Computed values

According to r²SCAN, La3N2S (P-3m1) has an energy of formation of -1.86 eV per atom.
At the r²SCAN level, AuScO₂ (R-3m) shows a bulk modulus of 150 GPa.
At the r2SCAN+U+rVV10 level, hübnerite (MnWO₄) shows a largest atomic moment of 4.16 μB, a magnetisation of 0.00 T and a lead of parallel spins over the best other order of -6 meV per magnetic atom. When it is measured, the ordered moment is 4.6 μB (for Mn, at a low temperature, by neutron powder diffraction, on a polycrystal).
According to strained cells' levels (r2SCAN, without spin-orbit coupling), Ca3SbN (Pm-3m) (temperature: 600, bands: hse06, carriers: holes, doping: 19) has a holes' deformation potential of 2.3 eV.
At the GGA-PBEsol level, W₂AlSi₃ (P4mm) shows a bulk modulus of 215 GPa.
According to GGA-PBEsol, Zr3SnO8 (P-43m) has a density of 6.48 g/cm³ and an energy above competing phases of 39 meV/atom.
According to r²SCAN, MgHg₂CdTe₄ (I-42m) has a lattice thermal conductivity in its best direction at 300 K by the Boltzmann equation in r2SCAN of 0.89 W/(m K).
At the r2SCAN+rVV10 level, a (210)-oriented surface of Ag₃AsS₄ (Pmn2₁) (remark: perhaps lowered by a distortion) shows a surface energy of 0.44 J/m².
At the GGA-PBEsol level, Zr₃InN (Pm-3m) shows a volume of 17.8 Å³ per atom.
According to r²SCAN, Ta₂Te₂S (P2₁/m) has a volume of 22.8 Å³ per atom.
At the r²SCAN level, SrNd₂O₄ (Fd-3m) shows a bulk modulus of 104 GPa.
According to QSGW with the vertex, ZnInPSe (R3m) has a band gap by QSGW with the vertex of 1.95 eV and a least direct gap by QSGW with the vertex of 1.95 eV.
At the r²SCAN level, Ga₃AlN₄ (Pm) shows an electron-phonon coupling λ with 0.1 holes per atom in r2SCAN of 0.21, a logarithmic mean energy of the phonons that couple with 0.1 holes per atom in r2SCAN of 34.3 meV, a superconducting temperature by anisotropic theory with 0.1 holes per atom in r2SCAN of 0.0 K and a superconducting temperature with 0.1 holes per atom in r2SCAN of 0.0 K.
At the r2SCANh level, NaLuO₂ (R-3m) shows a calculated band gap of 5.39 eV.
At the Boltzmann equation in r2SCAN level, CaZrN₂ (R-3m) shows a share of the lattice thermal conductivity that is tunnelling between modes at 300 K by the Boltzmann equation in r2SCAN of 2.05 %, a ratio of the best direction's lattice thermal conductivity to the worst's at 300 K by the Boltzmann equation in r2SCAN of 1.70, a lattice thermal conductivity in its worst direction at 300 K by the Boltzmann equation in r2SCAN of 8.64 W/(m K), a mean width of the phonons, as a share of their frequency, in r2SCAN at 300 K of 2.2 % and a mean lattice thermal conductivity in r2SCAN at 300 K of 12.69 W/(m K).
At the HSE level, K₃GaO₃ (C2/m) shows a volume of 18.0 Å³ per atom.